Simulation summary

We ran r²SCAN on MoRuCoSi3 [R3m] and found that its DOS near EF (about ±0.4 eV) is 0.334 states/eV per atom.
We ran LDA on RuFeSi (100) [#63] (t_film = 3.8 Å) (remark: doubtful) and found that its electron work function is 5.20 eV.
We ran r²SCAN+D3(BJ) on ZrTi3Se12 [Cm] and found that its enthalpy of mixing ΔH_mix from the P21/m end members ZrSe₃ and TiSe₃ is 8.526 meV per atom.
When Fe₃N₂ [#62] is calculated with HSE06 (remark: doubtful: it includes the strain energy of another functional's geometry), the formation energy per atom is 0.40 eV/atom.
When V₄NiGa [#65] is calculated with r²SCAN, the formation energy per atom is -0.25 eV/atom.
We ran GFN1-xTB (tight binding) on a Ge_{Si} center (site 3 of 7) in MoSi₇C₈ [#156] (x_Ge = 14.3%) and found that its DOS near EF (about ±0.4 eV) is 0.191 states/eV per atom.
When an Au_{Ag} center (14-fold site) in La₄PdAg₃ [#123] (1/12 substitution) is calculated with PBEsol, the substitution energy is -1.07 eV.
We ran optB88-vdW on zinc-blende BP [F-43m] and found that its atomic volume is 11.7 Å3/atom. Measurements on it find a volume of 11.77 Å³/atom (diffraction).
We ran LDA on Ti₃MoC₃ (001) [#63] (t_film = 8.6 Å) (remark: doubtful: it includes the strain energy of another functional's geometry) and found that its specific surface energy is 2.16 J/m^2.
When Rb₂PdCl₃I [#38] is calculated with WC (remark: doubtful), the conduction-band effective mass is 1.00 m₀.
When a neutral V_{S} center (next to 1 Cd and 3 Zn) in Cd₄Zn₂S₃Se₃ [#8] (36 atoms/cell) is calculated with HSE06, the computed widest band gap in the vicinity of the Fermi level is 2.149 eV and the computed HOMO-LUMO energy gap ΔEHL is 2.149 eV.
We ran MACE-MPA-0 (machine-learned potential) on Mn₂Ge [#189] (remark: doubtful: it relaxed to a cell whose proportions differ from the given one's by over 8%) and found that its C44 is 84.55 GPa, its ν_VRH is 0.283, its vL (polycrystal) is 4.725 km s⁻¹, its vt (polycrystal) is 2.597 km s⁻¹ and its elastic Debye temperature θD is 361.2 K.